Computed values

MoF6 (Pnma) (without spin polarization) was studied in r²SCAN+U+rVV10, where its E_form equals -2.56 eV per atom. NaNbN2 (R-3m) was studied in HSE06, where its E_form equals -0.84 eV per atom. Within r²SCAN+U, Cu8GeSi3O16 (P-4m2) is found to have an E_form of -1.63 eV per atom. Al5N4 (P6_3mc) was studied in r2SCAN, where its E_form equals -1.30 eV per atom. AlBN2 (P21) was studied in r2SCAN, where its E_form equals -1.43 eV per atom. Within r²SCAN+U, FeSc3O6 (Ibca) is found to have an E_form of -3.35 eV per atom. Within r²SCAN+rVV10, ZnZrTe3 (P63/mmc) is found to have an E_form of -0.68 eV per atom. Within r²SCAN+U+rVV10, NdNi2SbO6 (C2/m) is found to have an E_form of -1.78 eV per atom. Within r²SCAN+U, CuO2 (C2/c) is found to have an E_form of -0.35 eV per atom. Within HSE06, TiSi7C8 (P3m1) is found to have an E_form of -0.21 eV per atom. WMo3N6 (P6_3/mcm) was studied in r2SCAN, where its E_form equals -0.57 eV per atom. Cu2ZnMn(AsO4)2 (C2/m) was studied in r2SCAN, where its E_form equals -1.28 eV per atom. Ba2(AsO4)F (C2/m) was studied in r2SCAN, where its E_form equals -2.82 eV per atom. Sc3GaN4 (R-3m) was studied in r2SCAN, where its E_form equals -1.66 eV per atom. Within r²SCAN+rVV10, YZrAsS5 (P2_1) is found to have an E_form of -1.44 eV per atom. Within r²SCAN+U+rVV10, BiMnF6 (P2_1/m) is found to have an E_form of -2.69 eV per atom. LiCa6Ni5N6 (Pmmm) was studied in r2SCAN, where its E_form equals -0.77 eV per atom. Ruddlesden-Popper Sr3Mo2O7 (I4/mmm) (no spin) was studied in r²SCAN+rVV10, where its E_form equals -2.74 eV per atom. Within r2SCAN, NaFePd6 (Fm-3m) is found to have an E_form of -0.08 eV per atom. Within r2SCAN, Cr2ReO6 (P42/mnm) is found to have an E_form of -2.13 eV per atom. Within r²SCAN+rVV10, Cs7KTl4Mn4Br12Cl12 (Cm) is found to have an E_form of -1.60 eV per atom. Within r2SCAN, NaAgXeO2 (I4_1/amd) is found to have an E_form of -0.53 eV per atom. Within r2SCAN, Co2Pd2Zn9 (I-43m) is found to have an E_form of -0.15 eV per atom. Within r2SCAN, barite-type CsClO4 (without spin polarization) is found to have an E_form of -0.75 eV per atom. As measured, CsClO4 (Pnma) has a formation enthalpy of -443.1 kJ/mol (298.15 K, evaluated thermochemical table).